formula  space group  case  functional  remark  result  measured
LaMgCd  P-6m2  -  PBEsol  -  ΔHf -0.26 eV per atom  -
SeBr2Cl2  I-42m  -  r2SCAN+rVV10 with independent particles and HSE06's gap  -  independent-particle electronic dielectric constant 5.39; νd 9.2; difference in optical absorption threshold between polarizations 0.07 eV; α at λ = 589 nm 0.00 per μm  -
KNa2(BF4)F2  I-4m2  -  r2SCAN+rVV10  -  min ω_opt(Γ) 36 cm-1; ω_max(Γ) with LO–TO splitting 1174 cm-1  -
Cd2CSe2Br4  P2/m  -  r2SCAN+rVV10  -  computed band gap Eg 1.72 eV  -
SnGeO4  I-4  -  a calculation of effective masses (r2SCAN on HSE06's structure, without spin-orbit coupling)  -  average hole effective mass 10.19 m₀; m*_DOS,e 0.51 m₀; smallest principal value of the conduction-band effective mass tensor 0.48 m₀; m*e along the heaviest axis 0.54 m₀; interband spacing to the next-higher band at the electron band edge 5.00 eV; m*_DOS,h 16.45 m₀  -
CaLaRh2P2  Imm2  -  PBEsol with the coupling to phonons  -  Sommerfeld coefficient 16.02 mJ/(mol K²)  -
Li2Hg2GeSe5  C2  -  r2SCAN  -  ΔHf -0.65 eV per atom  -
Pb2Si3O8  I-43m  -  r2SCAN  -  computed band gap Eg 3.36 eV  -
Ra2PtGa  R3m  -  r2SCAN  -  mean atomic volume 40.8 Å³ per atom  -
LiAlH4  P21/c  -  r2SCAN  -  position of the strongest Raman peak between 1500 and 3000 cm⁻¹ 1668 cm-1; scattering efficiency S of the strongest band at Raman shifts from 1500 to 3000 cm⁻¹ 580.4 10⁻⁹ per cm and steradian; Raman efficiency summed over all non-longitudinal modes between 1500 and 3000 cm⁻¹ 603.4 10⁻⁹ per cm and steradian; fraction of the full spectrum's integrated Raman intensity due to the strongest line from 1500 to 3000 cm⁻¹ 66 %  -
Ba5SrC12O12N12  R-3  -  HSE06  -  computed band gap Eg 6.03 eV  -
AlSn2TaO6  P-31c  -  a calculation of effective masses (r2SCAN on HSE06's structure, without spin-orbit coupling)  -  hole effective mass in the lightest direction 0.43 m₀; largest principal effective mass of holes 0.87 m₀; splitting between the top two valence bands at the VBM 0.99 eV; minimum CB to CB+1 separation ΔE_min around the CBM 0.07 eV; smallest energy separation to the next band among states near the valence band maximum 0.59 eV; absolute CBM offset between spin channels 0.00 eV  -
Rb2MgCdSb2  P-6m2  -  an independent-particle absorption spectrum (r2SCAN+rVV10, shifted to HSE06's gap)  -  double refraction for 589 nm light 0.736; 589 nm refractive index 3.19; computed optical absorption edge minus bandgap 0.01 eV  -
Y3C3SCl  C2/m  -  r2SCAN+rVV10  -  mean in-plane plasma energy ħω_p 4.75 eV  -
wurtzite ZnO  -  -  HSE06  -  computed band gap Eg 2.56 eV  band gap 3.2 eV (wurtzite)
RbSiHF6  P1  -  HSE06  -  computed lowest direct bandgap 9.43 eV  -
KH3Se2  Cm  -  r2SCAN  -  mean atomic volume 23.4 Å³ per atom  -
ThAu3  P6_3/mmc  -  r2SCAN  -  Drude plasma frequency calculated with r2SCAN 4.41 eV; r2SCAN resistivity of a square wire of width 8 nm at room temperature 44.3 micro-ohm cm; phonon contribution to the resistivity at 77 K (Ziman formula, r2SCAN meta-GGA) 10.40 micro-ohm cm; phonon-limited temperature coefficient of resistivity α (r2SCAN, 300 K) 0.34 % per K; Drude mean free time of electrons at room temperature from the r2SCAN functional 5.7 fs; electrical resistivity anisotropy ratio (max/min) 1.61  -
KZr2Te3  P-6m2  -  r2SCAN  the magnetic order is undecided  magnetic moment 0.09 Bohr magnetons per atom  -
Sr3Tl  Pm-3m  -  r2SCAN  -  ρ 4.82 g cm⁻³; cohesive energy of the solid 2.03 eV per atom  -
h-MgO  P63/mmc  -  HSE06  -  computed lowest direct bandgap 5.05 eV; ρ 3.04 g cm⁻³; decomposition energy (negative if stable) 50 meV atom⁻¹  MgO (Fm-3m): band gap 7.7 eV (direct, optical); MgO (periclase, Fm-3m): density 3.58 g/cm³ (298 K)
LaRuH4  Cmcm  -  r2SCAN+rVV10  -  ΔHf -0.55 eV per atom  -
monoclinic AlNbO4  C2/m  -  HSE06  -  computed lowest direct bandgap 4.91 eV  -
As2Se3  P-3m1  -  r2SCAN+rVV10  -  magnetic moment 0.00 Bohr magnetons per atom  -
Cr2AlC MAX phase  P6_3/mmc  -  r2SCAN  -  site magnetic moment (max.) 1.32 μ_B; saturation magnetization 0.00 T; modulus of the electron spin polarization P(EF) 0.0 %; energy of the lowest non-ferromagnetic order relative to the ferromagnetic state -74.6 meV per magnetic atom  -
Li2PtP  R3m  -  r2SCAN  -  ΔHf -0.81 eV per atom  -
phenakite-type LiZnPO4  -  -  r2SCAN+rVV10  -  mean atomic volume 11.5 Å³ per atom  volume 11.61 Å³/atom (293 K, diffraction)
CuHgSeCl  Pbam  -  r2SCAN  -  ρ 6.53 g cm⁻³; decomposition energy (negative if stable) 2 meV atom⁻¹; cohesive energy of the solid 2.52 eV per atom  CuHgSeCl (orthorhombic): density 6.67 g/cm³ (X-ray density from lattice parameters, X-ray diffraction)
LaFeBeB  Pc  -  r2SCAN+rVV10  -  ρ 5.93 g cm⁻³; decomposition energy (negative if stable) 256 meV atom⁻¹; cohesive energy of the solid 4.86 eV per atom; total density of states (TDOS) at EF 0.60 per eV per atom  -
Sr2SnSiO6  Fm-3m  -  r2SCAN  -  ΔHf -2.74 eV per atom  -
NaAlGeO4  Pnma  temperature: 300  Boltzmann equation in PET-MAD, on a structure that the potential relaxed and DFT didn't  -  off-diagonal share of the lattice thermal conductivity at room temperature in an MLIP-based BTE calculation 9 %; relative weight of the four-phonon channel in the scattering of phonons that carry heat, from MLIP-based Boltzmann transport at room temperature 4 %; phonon mean-free-path at a normalised accumulated thermal conductivity of 0.5 at room temperature (Peierls–Boltzmann equation, ML interatomic potential) 16.6 nm  -
KH2Cl3  Imm2  -  HSE06  -  computed lowest direct bandgap 7.08 eV  -